DFT results

Compound; Symmetry; System; lab value; Functional; Remark; Result
Ni3RuCaO8; R-3m; -; -; r2SCAN; -; heat of formation -1.40 eV atom⁻¹
Mn2LaSi2N; Cmmm; under uniaxial strain of +1% in the [100] direction, other dimensions fixed; -; TM; -; "density of states within about 0.4 eV of the Fermi energy 0.579 states/eV per atom; maximum site-projected spin moment 2.215 μ_B"
Bi2Np; Cmce; -; -; PBEsol; -; "density of states within about 0.4 eV of the Fermi energy 2.481 states/eV per atom; spin polarization around the Fermi energy 82.99 %; maximum site-projected spin moment 3.682 μ_B"
Ga8CuCoRh6; I4/mmm; -; -; MACE-MPA-0 (machine-learned potential); -; heat of formation -0.55 eV atom⁻¹
ordered Ta3Te1.5S0.5; Amm2; at a pressure of 2 GPa; -; r2SCAN+D3(BJ); -; "a-axis length 4.806 angstrom; unit-cell edge length b 4.815 angstrom; c lattice constant 17.92 angstrom; mass density 12.02 g cm⁻³; mean nearest-neighbour (NN) spacing 2.738 angstrom; shortest center-to-vertex distance in the Ta coordination polyhedron 2.561 angstrom"
Pd2Nb; Immm; at a pressure of 6 GPa; -; HSE12s; -; mean atomic volume 15.0 Å³ per atom
Ti3WO8; Immm; +2.4% (001) biaxial strain; -; r2SCAN; -; mean atomic volume 11.1 Å³ per atom
PtRhScMg; P4/nmm; -; -; HSE12s; -; computed band-gap energy 0.00 eV
PtIrNi2Al4; Pmm2; -; -; LDA; -; density of states within about 0.2 eV of the Fermi energy 0.341 states/eV per atom
CoCN2; P63/mmc; -; -; vdW-DF-cx; -; density of states within about 0.2 eV of the Fermi energy 0.387 states/eV per atom
ordered Mg0.25Cd0.5Hg0.25S; P3m1; -; -; PBEsol+D3; -; mean atomic volume 24.0 Å³ per atom
Al3PAs2; P-3m1; -; -; PBEsol; -; "elastic constant C33 131.0 GPa; elastic constant C44 50.03 GPa; Poisson's ratio ν_H in the Hill approximation 0.320; longitudinal sound velocity v_l (polycrystalline) 5.948 km/s; transverse wave speed c_T in a polycrystalline solid 3.063 km/s; Debye temperature Θ_D from the average sound velocity 394.3 K"
V6Ga2C; I4/mmm; +1.5% biaxial strain in the (100) plane; -; PET-MAD-S 1.6 (machine-learned potential); -; mean atomic volume 13.0 Å³ per atom
Mn4Pt2CuAu; C222; -; -; PBEsol; -; net spin moment 0.03 μ_B/atom
rhombohedral S; R-3; -; highest zone-centre phonon 471 cm⁻¹ (183 K, Raman); HSE06+D3; without LO-TO splitting; highest Γ-point phonon frequency 498 cm⁻¹
ordered Pb2MgSe2.5Te0.5; P-3m1; -1.2% (11-20) biaxial strain; -; r2SCAN; -; m_e* 0.26 m_0